Simulation summary

Bi1 I2 S2 Sb1 (space group Pmn21, #31) was studied in PBE+D3(BJ), where its cell volume per atom equals 29 Å3/atom.
CoNi2RuSi8 (space group P4/mmm) was studied in GFN1-xTB (tight binding), where its cell volume per atom equals 15 Å3/atom.
Cu2 S2 Se2 W1 (space group Fmm2, #42) was studied in PBE+D3(BJ), where its cell volume per atom equals 22 Å3/atom.
IrNiSi2 (space group Pmn21) was studied in GGA-PBE, where its cell volume per atom equals 14 Å3/atom.
rosiaite-type SrSb2O6 was studied in SevenNet-l3i5 (machine-learned potential), where its cell volume per atom equals 15 Å3/atom. Experimentally, SrSb2O6 (P-31m) has a volume of 14.35 Å³/atom (294 K, diffraction).
Al2 N1 P1 (space group P3m1, #156) was studied in GGA-PBE, where its cell volume per atom equals 15 Å3/atom.
In2GaAl2As5 (space group R3m) was studied in GGA-PBEsol, where its cell volume per atom equals 25 Å3/atom.
Al1 La1 Ni1 Sb1 (space group Pmn21, #31) was studied in GGA-PBE, where its cell volume per atom equals 23 Å3/atom.
GeSiO4 (space group Pmn21) was studied in SevenNet-l3i5+D3(BJ) (machine-learned potential), where its cell volume per atom equals 9 Å3/atom.
Mg (space group Fm-3m) was studied in PET-MAD-S 1.6 (machine-learned potential), where its cell volume per atom equals 23 Å3/atom. In experiments on Mg (P63/mmc), the volume is 23.79 Å³/atom (diffraction).
Within PET-OMat-S+D3(BJ) (machine-learned potential), S1 Se3 W2 (space group Pmc21, #26) is found to have a cell volume per atom of 19 Å3/atom.
Within GGA-PBE, O1 Te2 Y2 (space group P-6m2, #187) is found to have a cell volume per atom of 28 Å3/atom.
Co (space group Fd-3m, #227) was studied in SevenNet-0 (machine-learned potential), where its cell volume per atom equals 11 Å3/atom. When Co (Fm-3m) is measured, the volume is 11.13 Å³/atom (diffraction).
hexagonal BaVS3 (space group P63/mmc) was studied in GGA-PBE, where its cell volume per atom equals 22 Å3/atom. Experiment gives it a volume of 22.06 Å³/atom (diffraction).
Br1 Cl1 H2 Sr2 (space group P4mm, #99) was studied in PBEsol+D3, where its cell volume per atom equals 19 Å3/atom.
Within PET-OMAD-S (machine-learned potential), Bi1 Cs5 Sb2 Sr2 (space group I4mm, #107) is found to have a cell volume per atom of 47 Å3/atom.